Computed values

Ti3VC4 (space group Cmmm); r2SCAN meta-GGA; atomic volume: 9.8 Å3/atom
sodium metasilicate (space group Cmc2_1); r2SCAN+rVV10; modulus of rigidity (G): 37 GPa; Young's modulus E: 95 GPa
NaAsTeO6 (space group P-31c); r2SCAN meta-GGA; ΔH_f: -1.38 eV atom⁻¹
NaBaRhH6 (space group F-43m); r2SCAN meta-GGA; ΔH_f: -0.56 eV atom⁻¹
Ba8Bi4O17 (space group Cm); r2SCAN+rVV10; theoretical density: 7.13 g cm⁻³; signed distance to the hull of all other phases (positive above): 11 meV per atom; cohesive energy per atom: 4.89 eV atom⁻¹
zinc-blende ZnSe; r2SCAN meta-GGA; calculated smallest direct gap: 1.87 eV; vs experiment: band gap = 2.82 eV (zincblende, 0 K)
YGa3N4(010) surface (space group Cm); r2SCAN meta-GGA; surface energy: 1.06 J/m^2
LaTiGe(001) surface (space group P4/nmm); r2SCAN meta-GGA; surface energy: 0.51 J/m^2
Nd4C2O (space group R-3m); r2SCAN+D4; atomic volume: 21.4 Å3/atom
Heusler YbAu2In; r2SCAN+rVV10; ΔH_f: -0.72 eV atom⁻¹
potassium cadmium trichloride(101) surface (space group Pnma); HSE06, as a correction to r2SCAN; HSE06 electron affinity: 3.10 eV; ionization energy of the lowest-energy surface (HSE06): 8.15 eV
B20 nickel monosilicide; r2SCAN meta-GGA; theoretical density: 6.48 g cm⁻³; signed distance to the hull of all other phases (positive above): 108 meV per atom; cohesive energy per atom: 5.03 eV atom⁻¹; density of states at the Fermi energy: 0.30 per eV per atom; vs experiment: NiSi (B31 (MnP type), Pnma): density = 5.86 g/cm³
Ba2LuBiO6 (space group R-3); HSE06 hybrid DFT; calculated smallest direct gap: 3.52 eV
Pb2CdTeO6 (space group P2_1/c); r2SCAN+rVV10; atomic volume: 13.9 Å3/atom
SrInBi2 (space group P4/mmm); r2SCAN+rVV10; modulus of rigidity (G): 17 GPa; Young's modulus E: 46 GPa
Sc32MnSb31 (space group Im-3m); r2SCAN meta-GGA; net magnetic moment μ: 0.24 μB/atom
Sc3PdCu8 (space group R-3m); r2SCAN meta-GGA; mean formation energy of a set of vacancies: 1.21 eV
CoBe3 (space group Immm); r2SCAN meta-GGA; net magnetic moment μ: 0.00 μB/atom
Lu15BiV16O64 (space group I-4m2); HSE06 hybrid DFT; calculated electronic band gap: 4.08 eV
half-Heusler MgPtSb (space group F-43m); r2SCAN meta-GGA; ΔH_f: -0.79 eV atom⁻¹
copper aluminum telluride (space group I-42d); the RPA on formation and cohesion (on r2SCAN's orbitals); compound formation energy from RPA total energies: -0.52 eV atom⁻¹; RPA cohesive energy: 3.25 eV atom⁻¹
perovskite neodymium chromite(100) surface; r2SCAN meta-GGA; surface energy: 1.68 J/m^2
SrCdGe(101) surface (space group Pnma); r2SCAN meta-GGA; non-dissociative H2 adsorption energy with the r2SCAN functional: -0.08 eV
tetradymite-type Sb2Te2Se (space group R-3m); HSE06 hybrid DFT; calculated smallest direct gap: 0.39 eV; calculated band-gap energy (incl. SOC): 0.09 eV; vs experiment: band gap = 0.34 eV (296 K, optical transmission)